formula; symmetry; system; functional; remark; result; experiment
TaZn2; Fd-3m, cubic; +0.5% strain applied along the [111] axis; DFT (PBE); -; "length of lattice vector a 7.104 Å; crystal density 11.55 g/cm³; average distance from each atom to its closest neighbor 2.652 Å; minimum first-shell coordination distance d_min of Zn 2.506 Å; longest Zn bond length in the first coordination shell 2.517 Å; average lateral strain -0.123 %"; -
InGa4Sb5; R3m; +2% biaxial strain in the (0001) plane; r2SCAN meta-GGA; -; "elastic strain energy 7.767 meV per atom; ⟨σ∥⟩ (tension positive) 2.064 GPa"; -
CoSe; P6_3/mmc, hexagonal; -; revPBE; doubtful; magnetic moment 0.2 μB per atom; -
Al4TeSe2S; P3m1, trigonal; in the Ga4TeSe2S lattice; PBE+D3(BJ); -; lowest zone-center optical phonon frequency (negative if imaginary) 28.12 cm^-1; -
B2NP; P-4m2, tetragonal; -; MACE-MPA-0 (machine-learned potential); doubtful: it relaxed to a cell whose proportions differ from the given one's by over 8%; lowest zone-center optical phonon frequency (negative if imaginary) 313.2 cm^-1; -
PdAgAuIn; P3m1, trigonal; -; optB86b-vdW; -; V/N 18 Å3/atom; -
Zn2SeTe; P3m1; -; Stillinger-Weber (force field); -; V/N 26 Å3/atom; -
SnGeSi2O8; Cmmm, orthorhombic; -0.8% (001) biaxial strain; optB88-vdW; -; calculated Eg (direct) 2.138 eV; -
Ca2CrPO6; Cmc2_1, orthorhombic; -; PBE+U; -; magnetic moment 0.0 μB per atom; -
γ′-TiNi3; -; -; EAM (force field); -; V/N 12 Å3/atom; TiNi3 (P63/mmc): volume 11.67 Å³/atom (diffraction)
3C-SiC; -; strained +1.5% in shear between [001] and [110]; GW (G0W0 from LDA); -; calculated energy gap 2.2 eV; unstrained SiC (3C, F-43m): band gap 2.39 eV (298 K)
Ca2ZrTiO6; P4mm; -; DFT (PBEsol); without LO-TO splitting; highest Γ-point phonon frequency 823 cm^-1; -
CuGa2O4; Fd-3m; -; DFT (PBE); not the ground state; magnetic moment 0.0 μB per atom; -
SrHfTa2O8; Cm, monoclinic; -1.5% (001) biaxial strain; DFT (PBEsol); -; "longest O bond length in the first coordination shell 2.094 Å; strain perpendicular to the (001) plane 0.135 %"; -
ordered Hg0.5Zn0.5S; Cm, monoclinic; +1.5% strain applied along the [010] axis; SCAN; -; mh* (harmonic average over directions) 0.297 m₀; -
Ba2ZrTiO6; Fm-3m, cubic; pressure: 10 GPa; rigid-ion Morse (force field); -; V/N 13 Å3/atom; -
K2InGaCl6; Fm-3m; -; PBE+D4; doubtful: it includes the strain energy of another functional's geometry; E_f -1.5 eV/atom; -
Mn3GaN; P4/mmm, tetragonal; in the Mn3NiN lattice; DFT (PBEsol); -; "average distance from each atom to its closest neighbor 2.022 Å; average nearest-neighbor distance at the 12-coordinate Ga site 2.644 Å"; -
YScGaN3; P3m1, trigonal; -2.4% (0001) biaxial strain; GLLB-SC; -; calculated energy gap 2.2 eV; -
PbSi2N4; Cc; -; DFT (PBE); -; "crystal density 6.255 g/cm³; average distance from each atom to its closest neighbor 1.791 Å; length of lattice vector a 6.719 Å; cell parameter along the b axis 10.16 Å; lattice parameter c 5.906 Å; β (conventional cell) 122.7 degrees"; -
TiMo4; R-3m, rhombohedral; -; DFT (PBE); -; density of states N(E) averaged over approximately EF ± 0.2 eV 0.898 states/eV per atom; -
Al3B5N8; Imm2, orthorhombic; -; optB88-vdW; -; E_f -1.1 eV/atom; -
MgS; P63mc; -; DFT (PBE); -; E_f -1.4 eV/atom; MgS (Fm-3m): formation enthalpy -345 kJ/mol (298 K, thermochemical tables)
MnFeCo2; P4/mmm, tetragonal; -; DFT-LDA; doubtful: it includes the strain energy of another functional's geometry; E_f 0.1 eV/atom; -